First-principles data

HISS run on FeCo₂Si (space group Fm3̄m) finished: DOS near E_F (about ±0.4 eV) = 0.104 states/eV per atom, spin polarization near the Fermi level = 99.91 %, maximum local spin moment = 3.362 μ_B [experiment: ordered moment 2.6 μB (L2_1 full Heusler, for Fe, 300 K, XMCD at L2)]
r²SCAN run on Ta₂WAl (space group P4/mmm) finished: volume per atom = 17 A^3/atom
SevenNet-0 (machine-learned potential) run on Ni₃HgAlGa (space group Pmmm), 2 + 2 superlattice finished: volume per atom = 13 A^3/atom
GGA-PBEsol run on Mg₄La₆GaSn (space group Cmmm), 2 + 2 superlattice finished: DOS near E_F (about ±0.4 eV) = 0.886 states/eV per atom
GGA-PBEsol run on RbScSeS (space group Pc), 2 + 2 superlattice finished: formation energy per atom = -1.7 eV atom⁻¹
r²SCAN run on ordered Co₂PtAl₁.₅Ga₁.₅ (space group Pmmm), 1 + 1 superlattice finished: volume per atom = 12 A^3/atom
GGA-PBEsol run on Ca2CdZnSe2S2 (space group Pmm2), 1 + 1 superlattice finished: average electron effective mass = 0.22 m0
LAK run on TiRh4ZnCdAl (space group P4/mmm), 1 + 1 superlattice finished: DOS near E_F (about ±0.4 eV) = 0.244 states/eV per atom
evGW@r²SCAN run on ordered Sc₀.₅In₀.₅N (space group Cmmm), 1 + 1 superlattice finished: lowest photon energy hν with α ≥ 10 μm⁻¹ = 3.907 eV, optical reflectivity at a wavelength of 589 nm = 17.48 %, refractive index at 589 nm = 2.437, extinction coefficient κ (λ = 589 nm) = 0.000, refractive index at 193 nm = 2.950, extinction coefficient κ (λ = 193 nm) = 1.951
SevenNet-0+D3(BJ) (machine-learned potential) run on ZnHfO₃ (space group R3c) finished: bulk elastic modulus = 187 GPa
HSE run on rutile GeO2 (space group P42/mnm) finished: lattice constant a = 4.407 Å, lattice parameter c = 2.864 Å, D_calc = 6.247 g/cm3, mean nearest-neighbour distance = 1.873 Å, mean nearest-neighbour (NN) distance of germanium for a coordination number of 6 = 1.885 Å [experiment: a = 4.397, c = 2.862 Å (rutile type), density 6.28 g/cm³ (tetragonal, single crystal)]
PET-OMat-S (machine-learned potential) run on Rh₅Sn (space group Cmmm) finished: formation energy per atom = -0.2 eV atom⁻¹